First-principles data

Crystal, Symmetry, System, observed, Functional, Remark, Result
Ti2SiGe (100), C2/m, 8.7 Å thin film, -, DFT (PBEsol), -, work function 3.79 eV
CuAu-type InGaAs2, -, "zinc-on-gallium substitution, site fraction 1/8", -, DFT (PBEsol), -, theoretical ε(lowest unoccupied) − ε(highest occupied) 0.000 eV
K5Cl3Br2 (100), Immm, 4.5 Å thin film, -, DFT (PBE), -, conduction band minimum below the vacuum level 0.78 eV
Ga4ScAl3O12, P1, -, -, WC, doubtful: it includes the strain energy of another functional's geometry, formation energy referenced to the Cm phases of GaAlO3 and GaScO3 -6.681 meV atom⁻¹
Sn3PbSe4, Pm-3m, "sodium-on-lead substitution, site fraction 1/4", -, DFT (PBEsol), -, theoretical ε(lowest unoccupied) − ε(highest occupied) 0.000 eV
high-temperature lanthanum borate, -, -, -, HSE06+D3(BJ), -, theoretical band-gap energy 6.26 eV
LiBaBi (10-10), P-62m, 7.3 Å thin film, -, DFT (PBE), -, conduction band minimum below the vacuum level 2.37 eV
TiSnO4, I-4m2, -, -, DFT-LDA, -, compression modulus 186 GPa
CoNiCu, P3m1, -, -, DFT (PBEsol), -, formation energy from the elements 0.06 eV atom⁻¹
TlGaSeTe, P-3m1, -, -, PET-OMat-S (machine-learned potential), doubtful: it includes the strain energy of another functional's geometry, formation energy from the elements -0.22 eV atom⁻¹
Mn2SSe, R-3m, "I substituting for Se, 1 in 7", -, r2SCAN meta-GGA, doubtful: it includes the strain energy of another functional's geometry, substitution energy E_sub 2.15 eV
Zn5S3Se2, R3m, -, -, DFT (PBEsol), -, atomic volume 20.5 A^3/atom
wurtzite gallium(III) arsenide, P63mc, -, GaAs (F-43m): volume = 22.59 Å³/atom (diffraction), MS2, -, atomic volume 23.0 A^3/atom
ZrNbN2, P-6m2, "sulfur-on-nitrogen substitution, site fraction 1/18", -, DFT (PBE), -, substitution energy E_sub 2.51 eV
lithium bismuthate, R-3c, -, -, DFT (PBEsol), -, atomic volume 12.0 A^3/atom
AgTiGe, -, "(10-10) film, ≈12-Å-thick layer with the outermost Ag substituted by Tl, indices in the ordered crystal's lattice basis", -, DFT (PBEsol), -, mean density of states in a window of roughly ±0.2 eV centred on EF 0.912 states/eV per atom; largest local spin magnetic moment μ_spin 0.000 μ_B
hcp ruthenium metal (0001), -, 4.3 Å thin film, -, DFT (PBEsol), -, average nearest-neighbour interatomic distance 2.508 Å; slab thickness between the outermost nuclei 1.970 Å; shortest nearest-neighbor distance 2.508 Å
Ti3AlC, R-3m, "boron-on-carbon substitution, site fraction 1/7", -, r2SCAN meta-GGA, -, a-axis lattice constant 5.911 Å; c-axis length 7.236 Å; average nearest-neighbor distance at the 6-coordinate dopant site 2.123 Å; change in average atomic volume 0.880 %
Mg2CdHg2S2Te3, Cm, -, -, DFT-LDA, -, shortest nearest-neighbor distance 2.443 Å
lonsdaleite germanium (10-11), -, 10.7 Å layer with hydrogen surface passivation, -, WC, -, theoretical lowest direct bandgap 0.765 eV
K2Te, Fm-3m, "(111) surface, 14.3 Å film", -, DFT (PBEsol), -, conduction band minimum below the vacuum level 1.54 eV
SnGeS2, Pmn21, -, -, rev-vdW-DF2, -, a-axis lattice constant 3.850 Å; unit-cell edge length b 10.92 Å; c-axis length 4.331 Å
ScAlO3, R-3, "neutral O vacancy, 40-atom cell", -, DFT-LDA, -, mean outward NN displacement Δr around the defect -0.011 Å; maximum host-atom displacement Δr_max 0.049 Å
HZO (010), Pmmn, 3.6 Å thin film, -, CHGNet 0.3.0+D3(BJ) (machine-learned potential), -, γ_surf 1.03 J/m2